DFT results

Within PBEsol, NaLaPd10 (space group P6/mmm) is found to have a lattice constant a of 5.278 Å, a lattice constant c of 8.746 Å, a density of 9.650 g/cm³ and a mean distance to the nearest neighbour of 2.716 Å.
Within PBE, HfZrGe2O8 (space group Pmmm) (+1% biaxial strain in the (001) plane) is found to have a lattice constant a of 3.123 Å, a lattice constant b of 6.734 Å, a lattice constant c of 6.693 Å, a density of 6.406 g/cm³, a mean distance to the nearest neighbour of 2.002 Å and a shortest distance from Hf to its first shell of neighbours of 2.037 Å.
Within PBEsol, Al1 Cu1 N2 Rb1 (space group P-4m2, #115) (ε_biax = +1.5% in the (001) plane) is found to have a lattice constant a of 3.696 Å, a lattice constant c of 6.178 Å, a density of 4.014 g/cm³, a mean distance to the nearest neighbour of 2.181 Å, a shortest distance from Cu to its first shell of neighbours of 1.963 Å and a longest distance from Cu to its first shell of neighbours of 1.963 Å.
orthorhombic magnesium silicon nitride (space group Pna2₁, #33) was studied in PBEsol, where its lattice constant a equals 5.277 Å, its lattice constant b equals 6.470 Å, its lattice constant c equals 4.994 Å, its density equals 3.132 g/cm³, its mean distance to the nearest neighbour equals 1.827 Å and its shortest distance from Mg to its first shell of neighbours equals 2.070 Å. Measurements on MgSiN2 (Pna21) find a = 5.271, b = 6.469, c = 4.984 Å (10 K, time-of-flight neutron powder diffraction, on the paper's own axes) and a density of 3.12 g/cm³ (X-ray density, X-ray powder diffraction).
Within PBEsol, Al1 Ga2 N3 (space group P3m1, #156) (ε_biax = -1% in the (0001) plane) is found to have a lattice constant a of 3.127 Å, a lattice constant c of 15.44 Å, a density of 5.294 g/cm³, a mean distance to the nearest neighbour of 1.911 Å, a shortest distance from Al to its first shell of neighbours of 1.894 Å and a longest distance from Al to its first shell of neighbours of 1.902 Å.
Within PBE+U, B2 Mg1 Ni2 O6 (space group Pnnm, #58) is found to have a lattice constant a of 4.536 Å, a lattice constant b of 5.429 Å and a lattice constant c of 8.387 Å.
Within PBE, filled skutterudite LaFe₄P₁₂ (-0.8% uniaxial strain parallel to [111]) is found to have a lattice constant a of 7.834 Å, a density of 5.070 g/cm³, a mean distance to the nearest neighbour of 2.296 Å, a shortest distance from P to its first shell of neighbours of 2.248 Å, a longest distance from P to its first shell of neighbours of 2.379 Å and a mean transverse strain of 0.164 %. Experimentally, unstrained LaFe4P12 (Im-3) has a = 7.832 Å (powder) and a density of 5.08 g/cm³ (X-ray density, X-ray diffraction).
Within PBEsol, InCuO (space group C2/m) is found to have a lattice constant a of 6.636 Å, a lattice constant b of 7.186 Å, a lattice constant c of 8.481 Å, a density of 6.562 g/cm³, a mean distance to the nearest neighbour of 1.980 Å and a β of the conventional cell of 103.3 °.
Li2H2OS (space group Pm) was studied in PBE, where its lattice constant a equals 3.521 Å, its lattice constant b equals 3.670 Å, its lattice constant c equals 5.359 Å, its density equals 1.542 g/cm³, its mean distance to the nearest neighbour equals 1.425 Å and its β of the conventional cell equals 96.14 °.
Ag2 Sn1 Te4 Zn1 (space group I-42m, #121) was studied in PBEsol, where its lattice constant a equals 6.233 Å, its lattice constant c equals 12.77 Å, its density equals 6.090 g/cm³, its mean distance to the nearest neighbour equals 2.688 Å, its shortest distance from Ag to its first shell of neighbours equals 2.717 Å and its longest distance from Ag to its first shell of neighbours equals 2.717 Å.
Within PBE+U, Ba5 O15 Ti4 V1 (space group Cmmm, #65) is found to have a lattice constant a of 5.678 Å, a lattice constant b of 28.38 Å and a lattice constant c of 4.020 Å.
Y2O2Se (space group P-3m1) (-2% uniaxial strain along [0001]) was studied in PBE, where its lattice constant a equals 3.866 Å, its lattice constant c equals 6.698 Å, its density equals 5.530 g/cm³, its mean distance to the nearest neighbour equals 2.396 Å, its shortest distance from O to its first shell of neighbours equals 2.254 Å and its longest distance from O to its first shell of neighbours equals 2.299 Å.
Within PBEsol, Cl3 P1 Y2 (space group P4/mmm, #123) (+2% uniaxial strain parallel to [110]) is found to have a lattice constant a of 5.504 Å, a lattice constant c of 5.228 Å, a density of 3.306 g/cm³, a mean distance to the nearest neighbour of 2.660 Å, a shortest distance from Y to its first shell of neighbours of 2.614 Å and a longest distance from Y to its first shell of neighbours of 2.752 Å.
Al2 Bi1 La1 O6 (space group R32, #155) (under 7.5 GPa pressure) was studied in PBEsol, where its lattice constant a equals 5.293 Å, its lattice constant c equals 12.84 Å, its density equals 7.961 g/cm³ and its mean distance to the nearest neighbour equals 1.985 Å.
Ti2Si2N4SO (space group Cm) (-1.5% biaxial strain in the (001) plane) was studied in PBE, where its lattice constant a equals 5.256 Å, its lattice constant b equals 9.708 Å, its lattice constant c equals 5.200 Å, its density equals 3.247 g/cm³, its mean distance to the nearest neighbour equals 1.788 Å and its shortest distance from Ti to its first shell of neighbours equals 1.860 Å.
Within LDA, Mg1 O2 Zn1 (space group P3m1, #156) is found to have a lattice constant a of 3.230 Å, a lattice constant c of 20.30 Å, a density of 4.406 g/cm³, a mean distance to the nearest neighbour of 1.951 Å, a shortest distance from O to its first shell of neighbours of 1.941 Å and a longest distance from O to its first shell of neighbours of 1.968 Å.